{"compound": "TiO(CO3)", "space_group": "P-1", "method": "r2SCAN+rVV10", "density [g/cm³]": 3.18, "energy above competing phases [meV/atom]": 36, "cohesive energy [eV/atom]": 6.35}
{"compound": "triclinic HgSiSF6", "space_group": "P-1", "method": "r²SCAN", "net moment [μB/atom]": 0.00}
{"compound": "Na2FeMoO4", "space_group": "P2/m", "method": "r2SCAN+U", "energy of formation [eV/atom]": -1.89}
{"compound": "monoclinic CuMgSnVO6", "space_group": "P21/c", "method": "r2SCAN+U", "energy of formation [eV/atom]": -2.03}
{"compound": "triclinic chromium vanadium fluoride CrVF7", "space_group": "P-1", "method": "r2SCAN+U+rVV10", "largest atomic moment [μB]": 2.41, "magnetisation [T]": 0.00, "lead of parallel spins over the best other order [meV per magnetic atom]": -1}
{"compound": "tetragonal ScAsO4", "space_group": "I41/a", "method": "DD-r2SCANH with spin-orbit coupling", "excess of the least direct gap over the band gap by DD-r2SCANH [eV]": 0.24}
{"compound": "tetragonal intermetallic TiIn2Sn", "space_group": "I4/mmm", "method": "r²SCAN", "density [g/cm³]": 7.71, "energy above competing phases [meV/atom]": 159, "cohesive energy [eV/atom]": 3.24, "states at Fermi level [per eV per atom]": 0.56}
{"compound": "cubic iridium sulfide IrS2", "space_group": "Fd-3m", "method": "r2SCAN+rVV10", "volume [Å³/atom]": 19.2, "experiment": "IrS2 (Pnma): volume 16.54 Å³/atom (diffraction)"}
{"compound": "Mg2CrTiN4", "space_group": "C2/m", "method": "r²SCAN", "remark": "the magnetic order is undecided", "net moment [μB/atom]": 0.25}
{"compound": "tetragonal titanium iron antimonide Ti5FeSb2", "space_group": "I4/mcm", "method": "r²SCAN", "remark": "the magnetic order is undecided", "largest atomic moment [μB]": 2.29, "magnetisation [T]": 0.21, "size of the spin polarisation at Fermi level [%]": 17, "lead of parallel spins over the best other order [meV per magnetic atom]": 1.7}
{"compound": "orthorhombic intermetallic MnAu2", "space_group": "Cmcm", "method": "r2SCAN+rVV10", "density [g/cm³]": 15.02, "cohesive energy [eV/atom]": 3.96, "states at Fermi level [per eV per atom]": 0.297, "experiment": "MnAu2 (body-centred tetragonal, I4/mmm): density 15.33 g/cm³ (powder, Debye-Scherrer X-ray diffraction)"}
{"compound": "hexagonal FeInO3", "space_group": "P63/mmc", "method": "r2SCAN+U", "gain of a spin spiral over the lowest collinear order [meV per magnetic atom]": 11.9, "twist of the spin spiral [° per nm]": 718, "period of the spin spiral [Å]": 5, "angle from collinear of the spiral's nearest spins that turn [°]": 60}
{"compound": "tetragonal nickel palladium oxide NiPd2O3", "space_group": "P42/mmc", "method": "r2SCAN+U", "remark": "the magnetic order is undecided", "net moment [μB/atom]": 0.11}
{"compound": "BCN", "space_group": "P2/m", "method": "r2SCAN, quasi-harmonic to first order", "mean linear thermal expansion at 300 K by r2SCAN [10⁻⁶/K]": 1.6, "mean linear thermal expansion from 300 to 1000 K by r2SCAN [10⁻⁶/K]": 3.8, "mean Grüneisen parameter at 300 K by r2SCAN": 0.80, "thermal pressure coefficient at 300 K by r2SCAN [MPa/K]": 1.88}
{"compound": "Mn2CN", "space_group": "P-4m2", "method": "r²SCAN", "density [g/cm³]": 5.16, "energy above competing phases [meV/atom]": 358, "cohesive energy [eV/atom]": 4.74, "states at Fermi level [per eV per atom]": 0.60}
{"compound": "tetragonal Cr2B", "system": "(310)-oriented surface, without spin polarization", "method": "r²SCAN", "surface energy [J/m2]": 4.03}
{"compound": "orthorhombic chromium iridium oxide CrIr2O7", "space_group": "C2221", "method": "r2SCAN+rVV10", "energy of formation [eV/atom]": -1.24}
{"compound": "tetragonal intermetallic Fe4Al", "space_group": "I4/m", "method": "r²SCAN", "volume [Å³/atom]": 12.2}
{"compound": "La2HfO4", "space_group": "P3m1", "method": "r²SCAN", "remark": "the magnetic order is undecided", "net moment [μB/atom]": 0.07}
{"compound": "CaMn4Al8", "space_group": "I4/mmm", "method": "r²SCAN", "shear modulus [GPa]": 68, "Young's modulus [GPa]": 160}
{"compound": "monoclinic cobalt gallium antimonide CoGaSb2", "space_group": "P21", "method": "r2SCAN+rVV10", "density [g/cm³]": 7.44, "energy above competing phases [meV/atom]": 127, "cohesive energy [eV/atom]": 3.46, "states at Fermi level [per eV per atom]": 0.21}
{"compound": "P2SI4", "space_group": "Fdd2", "method": "diffusion Monte Carlo on cohesion (with LDA's fixed nodes, against r2SCAN)", "correction by diffusion Monte Carlo to the cohesive energy [eV per atom]": -0.01}
{"compound": "perovskite ErScO3", "method": "HSE", "density [g/cm³]": 7.20, "energy above competing phases [meV/atom]": 41}
{"compound": "trigonal scandium gallium boride Sc2GaB2", "space_group": "P-3m1", "method": "r²SCAN", "computed band gap [eV]": 0.00}